Simulation summary

CaMg2Sb2 (No. 164) by LDA → energy of formation -0.77 eV per atom
V6Mo (No. 148), -3% equibiaxial strain in (0001) by HSE (remark: doubtful) → energy relative to the unstrained cell -9.696 meV/atom
Cs2NaGaH6 (No. 225), using the Cs2NaInH6 cell parameters by HSE → theoretical smallest direct gap 2.245 eV
GaAlTeS (No. 156), -1.6% equibiaxial strain in (0001) by DD-r2SCANH → theoretical band gap 1.54 eV
Ti4GeSi7 (No. 99) by r2SCAN+SOC → density of states within about 0.4 eV of the Fermi level 0.707 states/eV per atom
TaV2S6 (No. 148) by PBEsol+DMFT → largest lasting moment of a d shell in the paramagnet 0.907 μB, largest instantaneous moment of a d shell 1.980 μB, mass enhancement of the quasiparticles 1.817
Rb2NaCaF6 (No. 225), 12 GPa by optB88-vdW (remark: doubtful: a missing or small moment may come from starting with too little spin, or none) → density of states within about 0.2 eV of the Fermi level 1.753 states/eV per atom
Cu5Ge (R32) by HSE → energy of formation -0.03 eV per atom
ZnO (P3m1) by CHGNet 0.3.0+D3(BJ) (machine-learned potential) → lowest optical phonon at the zone centre (negative if imaginary) 26.32 cm⁻¹
Cs2Sr2PBi (P4mm), +1.5% biaxial strain in the (100) plane by r²SCAN → lowest optical phonon at the zone centre (negative if imaginary) 22.01 cm⁻¹
Mg2CaI6 (No. 12) by SCAN0 → theoretical band gap 5.60 eV
Nb4Rh4Ga2BiSb (I-4) by r²SCAN (remark: doubtful) → mean electron mass 0.24 electron masses
Cs2TlGaSe6 (No. 8) by GGA-PBEsol (remark: doubtful: differences from other cells or methods may come from unequal k-meshes, smearings or other settings) → lowest optical phonon at the zone centre (negative if imaginary) 29.08 cm⁻¹
Mg5S3Se2 (No. 8) by r²SCAN → mean electron mass 0.25 electron masses
Ba3SSe2 (No. 71) by HSE → theoretical band gap 2.89 eV
Pb2CdSnTe4 (No. 166) by PET-OMat-S (machine-learned potential) → energy of formation -0.35 eV per atom
In2N (No. 166) by GGA-PBEsol → volume 17.1 Å³ per atom
VRu2Si (No. 225) by HSE (remark: not the ground state) → largest spin moment on one atom 1.127 μB
BaAlGaB2O7 (No. 146), under uniaxial strain of +1.2% in the [11-20] direction by LDA → theoretical smallest direct gap 4.322 eV
wurtzite MgTe (No. 186) by LDA → volume 32.9 Å³ per atom [experiment: volume = 32.42 Å³/atom (diffraction)]
Mg6Pd2Ga (P-3m1) by PET-MAD-S 1.6 (machine-learned potential) → energy of formation -0.35 eV per atom
BaO (No. 186), using the PbO cell parameters by r2SCAN+rVV10 → theoretical band gap 2.50 eV [experiment: unstrained BaO (phase not stated): band gap = 3.8 eV (123 to 303 K)]
Cs2TeCl4I2 (No. 139) by r²SCAN → lattice constant a 8.047 Å, lattice constant c 10.51 Å, density 3.849 g/cm³, mean distance to the nearest neighbour 2.941 Å, shortest distance from I to its first shell of neighbours 2.946 Å, longest distance from I to its first shell of neighbours 2.946 Å
delafossite AgInO2 (R-3m), +0.8% biaxial strain in the (11-20) plane by PBEsol+D3(BJ) → energy relative to the unstrained cell 1.509 meV/atom, mean in-plane stress, positive in tension 2.046 GPa
Li2TlAsO4 (No. 121) by r2SCAN+D3(BJ) → energy of formation -1.67 eV per atom
Mg6SnAl (No. 123), using the Mg6GaAl cell parameters by GGA-PBEsol (remark: doubtful: the k-mesh, or the interpolation on it, may be too coarse) → density of states within about 0.2 eV of the Fermi level 0.413 states/eV per atom
stannite Cu2CdSiTe4 (I-42m) by r²SCAN (remark: without LO-TO splitting) → top optical phonon 351 cm⁻¹
rhombohedral Sb (R-3m), -1% biaxial strain in the (11-20) plane by LDA (remark: without LO-TO splitting) → top optical phonon 147 cm⁻¹ [experiment: unstrained Sb (rhombohedral beta-antimony, R-3m): highest zone-centre phonon = 150.1 cm⁻¹ (Raman microscopy)]
WMoSSe3 (P3m1) by HSE06+D3(BJ) → volume 18.3 Å³ per atom
Nb5VCN5 (No. 156) by GGA-PBEsol → bulk modulus 327 GPa
ZrNbSe4 (No. 119), under uniaxial strain of -1% in the [001] direction by GGA-PBEsol (remark: doubtful) → Drude plasma energy (along c) 2.477 eV
In4Al2AsP5 (No. 156) by HSE → theoretical smallest direct gap 1.523 eV, hole mass (harmonic mean over directions) 0.258 m_e